Task: estimate the SevenNet-l3i5 (machine-learned potential) result for Ba3Zr2HfO9 (space group P-3m1).
Answer: bulk elastic modulus 152 GPa

Task: estimate the WC result for rhombohedral germanium telluride.
Answer: bulk elastic modulus 55 GPa
Measurements on it find a bulk modulus of 38.7 GPa (rhombohedral, ceramic, 300 K, derived from ultrasonic sound velocities).

Q: What does PBE+D3(BJ) give for ordered CdS0.5Se0.25Te0.25 (space group Pm, No. 6)?
A: The bulk elastic modulus is 50 GPa.

Q: What does MACE-MPA-0 (machine-learned potential) give for ordered InP0.5Sb0.5 (space group P-4m2, No. 115)?
A: The bulk elastic modulus is 49 GPa.

Task: estimate the PET-MAD-S 1.6 (machine-learned potential) result for RbY2CuS4 (space group Cmcm, No. 63).
Answer: bulk elastic modulus 57 GPa

Task: estimate the DFT-PBE result for In2AlPSb2 (space group P3m1, No. 156).
Answer: bulk elastic modulus 46 GPa

Task: estimate the DFT-PBEsol result for wurtzite aluminum phosphide (space group P63mc, No. 186).
Answer: bulk elastic modulus 87 GPa
As measured, AlP (F-43m) has a bulk modulus of 95 GPa.

Task: estimate the DFT-PBE result for ordered Ge0.5Sn0.5N (space group R-3m, No. 166).
Answer: bulk elastic modulus 140 GPa

Task: estimate the SevenNet-0 (machine-learned potential) result for KLaZr2O6 (space group Pmm2, No. 25).
Answer: bulk elastic modulus 127 GPa

Q: What does PET-OMat-S (machine-learned potential) give for Ru2CoPtSi8 (space group R3m)?
A: The bulk elastic modulus is 161 GPa.

Q: What does optB88-vdW give for GeSc4Te7 (space group P-3m1, No. 164)?
A: The bulk elastic modulus is 42 GPa.

Task: estimate the MACE-MPA-0 (machine-learned potential) result for TaSiC2 (space group P-4m2, No. 115).
Answer: bulk elastic modulus 154 GPa

Q: What does DFT-r2SCAN give for germanium (space group I4/mmm, No. 139)?
A: The bulk elastic modulus is 69 GPa.
In the lab, Ge (Fd-3m) shows a bulk modulus of 77.2 GPa (isothermal).

Task: estimate the PET-MAD-S 1.6 (machine-learned potential) result for ordered TlGaS1.5Se0.5 (space group Pm, No. 6).
Answer: bulk elastic modulus 27 GPa

Q: What does rVV10 give for rock-salt titanium carbide (space group Fm-3m, No. 225)?
A: The bulk elastic modulus is 247 GPa.
When it is measured, the bulk modulus is 242 GPa (NaCl structure, from elastic constants).

Task: estimate the MACE-MPA-0 (machine-learned potential) result for Na2AgSn (space group P63/mmc, No. 194).
Answer: bulk elastic modulus 29 GPa

Q: What does PET-OMAD-S+D3(BJ) (machine-learned potential) give for GaAlInP3 (space group Cm, No. 8)?
A: The bulk elastic modulus is 80 GPa.

Task: estimate the CHGNet 0.3.0 (machine-learned potential) result for BaTaO3 (space group Pm-3m).
Answer: bulk elastic modulus 142 GPa

Task: estimate the DFT-PBE result for ordered Sn0.5Si0.5O2 (space group Cmmm, No. 65).
Answer: bulk elastic modulus 210 GPa

Task: estimate the SevenNet-0 (machine-learned potential) result for BaSnZr2O6 (space group Pmm2, No. 25).
Answer: bulk elastic modulus 113 GPa

Task: estimate the MACE-MPA-0+D3(BJ) (machine-learned potential) result for Bi2SeTe2 (space group R3m).
Answer: bulk elastic modulus 34 GPa
When Bi2SeTe2 (alloy, R-3m) is measured, the bulk modulus is 38.3 GPa (synchrotron powder diffraction).

Q: What does DFT (LDA) give for Mg4HfSiO8 (space group F-43m)?
A: The bulk elastic modulus is 167 GPa.

Task: estimate the PET-MAD-S 1.6 (machine-learned potential) result for In3Ga2AlAs6 (space group P3m1, No. 156).
Answer: bulk elastic modulus 60 GPa

Q: What does DFT-PBEsol give for InAlAsSb (space group P3m1) (on the lattice of InAlPSb)?
A: The bulk elastic modulus is 69 GPa.